Calculated properties

crystal	symmetry	system	theory	remark	result	measured
WS2	-	sheet, +1.5% uniaxial strain along a shortest lattice vector	WC	-	total energy per atom referenced to zero strain 2.706 meV atom⁻¹; σ2D (uniaxial, tensile positive) 2.062 N/m	-
cubic BN	-	-	MACE-MPA-0 (machine-learned potential)	without LO-TO splitting	highest optical phonon frequency at Γ 966 cm^-1	highest zone-centre phonon = 1056 cm⁻¹ (zinc blende (cubic), Raman scattering)
ZrCo2SrO6	P4/mmm	-	optB88-vdW	doubtful	density of electronic states g(E) within roughly 0.2 eV on either side of the Fermi level 0.462 states/eV per atom	-
SnGeBi4Te8	-	ultrathin sheet, +2% uniaxial strain in its plane, at right angles to a shortest lattice vector	HSEsol	-	calculated Eg (direct) 0.622 eV	-